Calculated properties

| formula | symmetry | case | experiment | theory | remark | result |
|---|---|---|---|---|---|---|
| BaSrSi4 | P2/m, #10 | - | - | PET-MAD-S 1.6 (machine-learned potential) | - | atomic volume 24.5 Å³/atom |
| SiO2 | I-4, #82 | +0.75% biaxial strain in the (110) plane | unstrained SiO2 (P42/mnm): optical gap = 8.75 eV (single crystal, 290 K, optical absorption threshold) | HSE06@PBE | - | computed smallest direct gap 7.383 eV |
| AgCuS | Cmcm, #63 | +0.75% biaxial strain in the (100) plane | unstrained AgCuS (Cmcm): volume = 18.00 Å³/atom (diffraction) | DFT-PBEsol | - | atomic volume 17.7 Å³/atom |
| AuH | P63mc, #186 | - | - | DFT-PBEsol | without LO-TO splitting | top zone-centre optical mode 755 cm-1 |
| GaAlN2 | R-3m, #166 | +2% biaxial strain in the (0001) plane | - | DFT (LDA) | - | strain-induced change in total energy 13.75 meV/atom; mean biaxial stress (tension positive) 12.79 GPa |
| SnGeSi10 | Cm | -1.2% biaxial strain in the (010) plane | - | DFT-PBE | - | harmonic average of the effective mass of holes over crystal directions 0.216 m0; strain-induced change in total energy 3.863 meV/atom; mean biaxial stress (tension positive) -2.294 GPa |
| CuAu-ordered Ga2SbAs | - | +0.8% biaxial strain in the (110) plane | - | MACE-MPA-0 (machine-learned potential) | - | softest optical mode frequency at q = 0 (negative if unstable) 64.50 cm-1 |
| WMo3Te8 | Pmm2, #25 | -1.6% biaxial strain in the (010) plane | - | rev-vdW-DF2 | - | lattice constant a 3.478 Å; lattice parameter b 14.19 Å; c lattice constant 6.026 Å; density 8.333 g/cc; average nearest-neighbor distance ⟨dNN⟩ 2.722 Å; minimum first-shell distance around Mo 2.721 Å |